DFT results

formula & space group & functional & result & experimental value \\
\hline
La-Mg-Zn compound La$_{3}$Mg$_{2}$Zn & P4/mmm & r²SCAN & electrons per atom (filled shells, La 5d) 2.7; band centre from the Fermi level (filled shells, La 5d) -1.20 eV; electrons per atom (filled shells, La 4f) 0.1; band centre from the Fermi level (filled shells, La 4f) -0.73 eV; electrons per atom (filled shells, Zn 3d) 9.9; band centre from the Fermi level (filled shells, Zn 3d) -7.12 eV & - \\
germanium(II) selenide & Imm2 & r²SCAN+rVV10 & nearest neighbours (Ge–Se) 2.53 Å & - \\
Fe-Ni-Ir compound Fe$_{4}$NiIr & P2$_{1}$/m & r²SCAN & field gradient Vzz (Ni) -4.41 ×10²¹ V/m²; field gradient's asymmetry (Ni) 0.27; quadrupole coupling size (Ni) 17.3 MHz; highest NQR line (Ni) 8.75 MHz & - \\
CsSb(PO$_{4}$)$_{2}$ & P-3 & r²SCAN & electron mass (in the ab plane) 0.98 m_e; electron mass (along c) 2.1 m_e & - \\
C$_{8}$H$_{12}$N$_{2}$O$_{5}$ & P-1 & r²SCAN+rVV10 & electrons per atom (filled shells, N 2p) 3.9; band centre from the valence band top (filled shells, N 2p) -4.69 eV & - \\
C$_{21}$H$_{14}$ClNO & P-1 & r²SCAN+rVV10 & mean electron mass 6.40 m_e & - \\
Y$_{8}$BTe$_{4}$Se$_{3}$ & R-3m & r²SCAN+rVV10 & resistivity times mean free path along worst axis 56.5 ×10⁻¹⁶ Ω m² & - \\
Sc-Ru-Zn compound ScRuZn & Imma & r²SCAN & width of hyperbolic range 0.00 eV; mean interband ε2 from 800 to 2500 nm 38 & - \\
mercury plutonium fluoride Hg$_{2}$PuF$_{8}$ & C2 & r²SCAN & magnetisation 0.28 T & - \\
lithium silver chloride Li$_{5}$AgCl$_{6}$ & C2/m & r²SCAN & hole mass (at 3° from [101]) 0.92 m_e; hole mass (along b) 1.8 m_e; hole mass (at 3° from [10−1]) 13 m_e & - \\
yttrium selenide Y$_{3}$Se$_{2}$ & P-3m1 & r²SCAN+rVV10 & states at the Fermi level per eV per atom of its element (Y 4d) 0.84; states at the Fermi level per eV per atom of its element (Se 4p) 0.078 & - \\
rubidium molybdenum fluoride Rb$_{2}$MoF$_{7}$ & Pmn2$_{1}$ & r²SCAN+U & nearest neighbours (Mo–F) 1.93 Å; nearest neighbours (Rb–F) 2.82 Å & - \\
cesium tantalum nickel sulfide Cs$_{2}$TaNiS$_{4}$ & Fddd & r²SCAN+rVV10 & quadrupole coupling size (Ni) 68.3 MHz; highest NQR line (Ni) 34.3 MHz; field gradient Vzz (Ta) -20.9 ×10²¹ V/m²; field gradient's asymmetry (Ta) 0.74; quadrupole coupling size (Ta) 1604 MHz; highest NQR line (Ta) 324 MHz & - \\
copper zirconium telluride Cu$_{2}$ZrTe$_{3}$ & C2/m & r²SCAN+rVV10 & absorption of a small sphere in water (400 to 700 nm) 11 μm²/μm³; absorption of a small sphere in water (700 to 1350 nm) 2.7 μm²/μm³ & - \\
sodium americium fluoride Na$_{3}$AmF$_{6}$ & P2$_{1}$/c & r²SCAN & energy above hull 97 meV/atom; cohesive energy 4.38 eV/atom; density 4.82 g/cm³; formation energy with spin-orbit coupling -3.313 eV/atom & - \\
Cu7Ag & P4/mmm & r²SCAN & volume 12 Å³/atom & - \\
Ga4TeSe3 & P63mc & r²SCAN+rVV10 shifted to the HSE06 gap & refractive index at long wavelengths 2.78; electronic permittivity 7.72; refractive index at 589 nm 3.01; birefringence at long wavelengths 0.056; birefringence at 589 nm 0.087; onset of direct absorption at 1 per μm 1.60 eV & - \\
Nb-Fe-Os-Ga compound NbFeOsGa & F-43m & r²SCAN & nearest neighbours (Fe–Ga) 2.66 Å; nearest neighbours (Nb–Fe) 2.66 Å; nearest neighbours (Nb–Os) 2.66 Å & - \\
Ba-Rh-In compound BaRhIn$_{2}$ & Cmcm & r²SCAN & interband ε2 (0.5 eV) 49; interband ε2 (0.75 eV) 36; interband ε2 (1 eV) 32; interband ε2 (1.25 eV) 27; interband ε2 (1.5 eV) 16; interband ε2 (2 eV) 13 & - \\
CrPSe3S & C2/m & r²SCAN+rVV10 & mean electron mass 0.86 m_e & - \\
C$_{2}$H$_{6}$N$_{8}$O$_{5}$ & P-1 & r²SCAN+rVV10 & volume 9 Å³/atom & volume = 9.74 Å³/atom (173 K, diffraction) \\
sodium lithium yttrium sulfide NaLiY$_{2}$S$_{4}$ & Imma & r²SCAN & distance to the next valence band 0.00 eV & - \\
In & Im-3m & r²SCAN & states at the Fermi level 0.45 per eV per atom & - \\
Zr-Mn-Ir compound Zr$_{2}$MnIr & P4/mmm & r²SCAN & nearest neighbours (Zr–Ir) 2.85 Å; nearest neighbours (Zr–Mn) 2.90 Å & - \\